DFT results

compound, space group, system, expt., theory, remark, result
SrSc2HfO6, "Imm2, orthorhombic", at p = 16 GPa, -, DFT (PBEsol), -, lattice parameter a 5.545 angstrom; cell parameter along the b axis 7.639 angstrom; cell length c 5.391 angstrom; ρ 6.575 g cm⁻³; ⟨dNN⟩ 2.018 angstrom; shortest Sc–X distance (X in the first shell) 1.958 angstrom
ScYN2, "P4/mmm, tetragonal", -, -, DFT (PBEsol), -, GH 141.1 GPa; E_Hill 338.0 GPa; elastic stiffness coefficient c11 372.5 GPa; elastic stiffness coefficient c12 93.80 GPa; elastic stiffness coefficient c13 90.99 GPa; elastic stiffness coefficient c33 380.7 GPa
ordered W0.75Mo0.25S2, "Imm2, orthorhombic", -, "W0.75Mo0.25S2 (alloy, P63/mmc): band gap = 2.27 eV (1 layer, 300 K, scanning tunnelling spectroscopy)", rev-vdW-DF2, -, calculated minimum direct energy gap 1.524 eV
ordered Ge0.1Si0.9, "Cm, monoclinic", at p = 3 GPa, -, GFN1-xTB (tight binding), doubtful, average electron effective mass 0.35 mₑ
ordered In0.25Ga0.25Sc0.5N, "R3m, rhombohedral", -, -, CHGNet 0.3.0 (machine-learned potential), -, V/N 14.3 Å³/atom
Ni7Au, "P4/mmm, tetragonal", (001) in-plane biaxial strain of -4.5%, -, DFT (PBE), doubtful, elastic strain energy 34.89 meV/atom
MgCdTe2, P4/mmm, -0.5% uniaxial strain along [001], -, DFT (PBEsol), -, electronic density of states near the Fermi level (within about 0.2 eV) 0.246 states/eV per atom; avg. Fermi velocity vF 4.176 10⁵ m/s; elastic strain energy 0.148 meV/atom; applied uniaxial stress (σ > 0 for tension) -0.434 GPa
cubic RbGeI3, -, at p = 1 GPa, -, DFT (PBE), -, calculated band gap 0.41 eV
La2RuAlO6, "P4/mmm, tetragonal", -, -, DFT (PBEsol), -, lattice parameter a 3.856 angstrom; cell length c 7.700 angstrom; ρ 7.278 g cm⁻³; ⟨dNN⟩ 2.059 angstrom; shortest Al–X distance (X in the first shell) 1.845 angstrom; first-shell Al bond distance (max.) 1.928 angstrom
WGePbO6, P2, -, -, PET-OMAD-S (machine-learned potential), -, V/N 20.6 Å³/atom
zinc-blende AlAs, F-43m, -, "highest zone-centre phonon = 363 cm⁻¹ (zinc blende, Raman)", CHGNet 0.3.0 (machine-learned potential), without LO-TO splitting, ω_max(Γ) 183 cm^-1
V2RuFe, "P4/mmm, tetragonal", (100) in-plane biaxial strain of +1.6%, -, LAK, doubtful, electronic density of states near the Fermi level (within about 0.2 eV) 0.973 states/eV per atom; spin polarization near EF -0.84 %; largest on-site spin moment 2.408 μB
Hf3NbN4, R-3m, -, -, PET-OMat-S (machine-learned potential), -, heat of formation -1.61 eV per atom
TaSi3C2Ge2, P3m1, -, -, DFT (r2SCAN), -, ρ 5.991 g cm⁻³; ⟨dNN⟩ 2.125 angstrom; lattice parameter a 3.006 angstrom; cell length c 15.39 angstrom; mean first-shell distance ⟨R⟩ for the Ta site 2.099 angstrom
ScCd, Pm-3m, on the lattice of ScAg, -, optB88-vdW, -, electronic density of states near the Fermi level (within about 0.2 eV) 1.096 states/eV per atom; avg. Fermi velocity vF 3.108 10⁵ m/s; GH 40.78 GPa; E_Hill 108.4 GPa; elastic stiffness coefficient c11 127.5 GPa; elastic stiffness coefficient c12 95.04 GPa
zinc-blende HfC, F-43m, -, "HfC (fcc metal sublattice, Fm-3m): formation enthalpy = -208 kJ/mol (298 K)", DFT-LDA, -, heat of formation -0.27 eV per atom